Bi₂Mg₂Cs (space group I4/mmm) by r2SCAN → formation enthalpy -0.5 eV atom⁻¹
beryllium monosulfide (space group Pm-3n) by r2SCAN → formation enthalpy -1.0 eV atom⁻¹; vs experiment: BeS (F-43m): formation enthalpy = -55.8 kcal/mol (298 K)
ThAuN (space group I4/mmm) by r2SCAN → formation enthalpy -1.4 eV atom⁻¹
RePbO₄Cl (space group P3m1) by r2SCAN → formation enthalpy -1.6 eV atom⁻¹
Tm2Zn17 (space group R-3m) by r2SCAN → formation enthalpy -0.3 eV atom⁻¹
Cu₁₅Mg₈Li₁₃Sb₄ (space group P-3m1), spin polarization neglected by r2SCAN → formation enthalpy -0.3 eV atom⁻¹
Li₇Na₂As₃ (space group I4/mmm) by PBEsol → formation enthalpy -0.6 eV atom⁻¹
CuCsSe₄ (space group P2₁2₁2₁) by r2SCAN+rVV10 → formation enthalpy -0.5 eV atom⁻¹
wolframite-type ScTaO4 (space group P2/c) by r2SCAN → formation enthalpy -3.5 eV atom⁻¹
ordered Hf₀.₇₅Ti₀.₂₅O₂ (space group Fmm2) by r2SCAN → formation enthalpy -3.6 eV atom⁻¹
LiSiON (space group Pnma) by r2SCAN → formation enthalpy -2.0 eV atom⁻¹
Rh₂CsGe₂ (space group I4/mmm) by r2SCAN+rVV10 → formation enthalpy -0.5 eV atom⁻¹
cupric selenide (space group P4/nmm) by r2SCAN+rVV10 → formation enthalpy -0.1 eV atom⁻¹; vs experiment: CuSe (P63/mmc): formation enthalpy = -39.6 kJ/mol (at 298 K, by calorimetry)
OsO₂F (space group Imma) by r2SCAN+rVV10 → formation enthalpy -1.3 eV atom⁻¹
Rb₃H₃O (space group Pm) by r2SCAN+rVV10 → formation enthalpy -0.8 eV atom⁻¹
Al₄Ru₂Th₃ (space group P-6) by r2SCAN → formation enthalpy -0.6 eV atom⁻¹
Y14Al19B6 (space group P-3m1) by r2SCAN → formation enthalpy -0.5 eV atom⁻¹
Hg3SnF6 (space group C2/m) by r2SCAN → formation enthalpy -1.9 eV atom⁻¹
Sr₂H₂IBr (space group P4mm) by r2SCAN → formation enthalpy -1.5 eV atom⁻¹
Li₂GeMoO₆ (space group R3) by r2SCAN → formation enthalpy -2.1 eV atom⁻¹
Cs2MnGeCl6 (space group Amm2) by HSE06+D3 → formation enthalpy -1.8 eV atom⁻¹
NbAs2S2 (space group R3m) by r2SCAN+D3 → formation enthalpy -0.7 eV atom⁻¹
AlZnIrLi (space group F-43m) by PBE → formation enthalpy -0.5 eV atom⁻¹
Cd₂Ba₃Sb₄ (space group C2/m) by r2SCAN+rVV10 → formation enthalpy -1.0 eV atom⁻¹
NiSiSe (space group Pca2₁) by r2SCAN → formation enthalpy -0.3 eV atom⁻¹
Nb₂LiNaO₆ (space group R3) by r2SCAN → formation enthalpy -2.8 eV atom⁻¹
BaSrTe₂O₆ (space group P1) by r2SCAN → formation enthalpy -2.0 eV atom⁻¹
SnNaS (space group P-3m1) by r2SCAN+rVV10 → formation enthalpy -0.8 eV atom⁻¹
TiMo2 (space group I4/mmm) by r2SCAN → formation enthalpy -0.1 eV atom⁻¹
Sn₂Ga₅As₇I₂ (space group Imm2) by r2SCAN+rVV10 → formation enthalpy -0.3 eV atom⁻¹
VTaN₂ (space group P-6) by r2SCAN → formation enthalpy -1.3 eV atom⁻¹
AuBiTe (space group P3m1) by r2SCAN+D4 → formation enthalpy -0.1 eV atom⁻¹